1. CdSe2Ta in P-6m2: SevenNet-0 (machine-learned potential) (remark: without LO-TO splitting) highest phonon wavenumber at q = 0 (without LO–TO splitting) 258 cm^-1
2. HfZr2TiSe8 in R3m: MACE-MPA-0 (machine-learned potential) volume 21.6 Å3/atom
3. β-HGaO2 in Pmn21: PET-OMat-S (machine-learned potential) volume 8.3 Å3/atom [experiment: HGaO2 (Pnma): volume = 8.22 Å³/atom (293 K, diffraction)]
4. Ge3N8Zr3 in R3: PET-OMat-S (machine-learned potential) (remark: without LO-TO splitting) highest phonon wavenumber at q = 0 (without LO–TO splitting) 790 cm^-1
5. hafnium(IV) carbide in P6_3mc, relaxed from P63mc polymorph 1: HSE06@PBE computed electronic band gap 1.53 eV
6. titanium(IV) selenide in P-3m1, in the unit cell of SnSe2: PBE+D3(BJ) (remark: without LO-TO splitting) highest phonon wavenumber at q = 0 (without LO–TO splitting) 223 cm^-1
7. L12 FePt3: DFT (PBE) (remark: not the ground state) mass density 17.79 g/cm³, mean nearest-neighbour (NN) spacing 2.766 Å, cell length a 3.911 Å, average distance from the Pt site to its 12 nearest neighbors 2.766 Å [experiment: density = 18.41 g/cm³ (isoferroplatinum, calculated from X-ray cell), a = 3.87 Å (L1_2)]
8. wolfram: SevenNet-0 (machine-learned potential) G_VRH 31.35 GPa, Young's modulus (Voigt–Reuss–Hill average) 90.89 GPa, stiffness matrix element C11 366.9 GPa, stiffness matrix element C12 267.1 GPa, stiffness matrix element C44 22.76 GPa, νH 0.450 [experiment: shear modulus = 161 GPa (approximate value), Young's modulus = 400 GPa (bcc), C11 = 523.3 GPa (single crystal, 300 K, adiabatic), C12 = 198 GPa (cubic, single crystal, 293 K), C44 = 151.4 GPa (single crystal), Poisson's ratio = 0.29 (soft)]
9. bismuth antimonide in P2/c, +0.5% (001) biaxial strain: DFT (PBEsol) computed electronic band gap 0.00 eV
10. Pb2Si2CGe3 in Amm2, on the lattice of Sn2Si2CGe3: DFT (PBEsol) DOS near EF (about ±0.2 eV) 0.314 states/eV per atom
11. Mo2S7SeW2 in Pm: PBE+D3(BJ) formation energy per atom -0.93 eV atom⁻¹
12. cobaltous iodide in R-3m: rev-vdW-DF2 mass density 6.495 g/cm³, mean nearest-neighbour (NN) spacing 2.650 Å, cell length a 3.836 Å, length of lattice vector c 18.82 Å, average distance from the Co site to its 6 nearest neighbors 2.650 Å [experiment: CoI2 (hexagonal, P-3m1): density = 5.6 g/cm³ (298 K)]
13. B3CCr3V in Amm2, +0.8% (001) biaxial strain: MACE-MPA-0 (machine-learned potential) volume 8.3 Å3/atom
14. Br2I2InLi in P2/m, +1% (100) biaxial strain: PBE+D3(BJ) E_strain 0.759 meV/atom, direction-averaged in-plane stress σip (positive for tension) 0.452 GPa
15. N2NbZr in P4/mmm, +1% (001) biaxial strain: MACE-MPA-0 (machine-learned potential) volume 11.8 Å3/atom
16. CuPS2 in Pnma: r2SCAN+rVV10 effective mass of electrons 0.38 m_e